Computed values

Compound  Symmetry  observed  Method  Modulus of rigidity (G) [GPa]  Young modulus [GPa]
Co2Sn5  C2/c  -  r2SCAN  32  85
orthorhombic Sc4ZrN5  Immm  -  r2SCAN  174  414
CuO2  Pnnm  -  r²SCAN+U+rVV10  49  131
rhombohedral TlInS2  R-3m  -  r2SCAN  26  66
orthorhombic Y2S3  Pnma  -  r²SCAN+rVV10  43  110
Al5GeP4  R3m  -  r2SCAN  37  96
tetragonal BaNb4O6  P4/mmm  -  r2SCAN  121  303
orthorhombic Bi2Mg5NiO9  Aem2  -  r²SCAN+U  64  160
tetragonal LiY2Mg10Si  P4/nmm  -  r2SCAN  18  49
cubic MnAs  Fm-3m  -  r2SCAN  42.8  109
trigonal CaYSi2Te6  P312  -  r²SCAN+rVV10  8  22
cubic Ni3IrN  Pm-3m  -  r2SCAN  107  283
trigonal BaNb2O6  P-3  -  r2SCAN  37  97
monoclinic ZrGe7O16  C2  -  PBEsol  19  39
tetragonal ZrFe4P2  P4_2/mnm  -  r2SCAN  49  134
ZnSe  Pm-3n  ZnSe (F-43m): shear modulus 28.5 GPa (polycrystal), Young's modulus 75.4 GPa (polycrystal, ultrasonic pulse-echo overlap)  r²SCAN+rVV10  15  41
tetragonal SrCu2Ge2  I4/mmm  -  r2SCAN  48  120
PbSi31  I-43m  -  r2SCAN  65  159
Ni2GaSi3  Pn-3m  -  r2SCAN  73  191
orthorhombic CaNiSb  Pnma  -  r2SCAN  45  113
cubic ZnCo2O4  Fd-3m  -  r²SCAN+U  94  248
hexagonal AlTaN2  P6_3/mmc  -  r2SCAN  252  598
K5Tl3O  Immm  -  r²SCAN+rVV10  7  18
hexagonal RbW3Te3  P6_3/m  -  r²SCAN+rVV10  22  55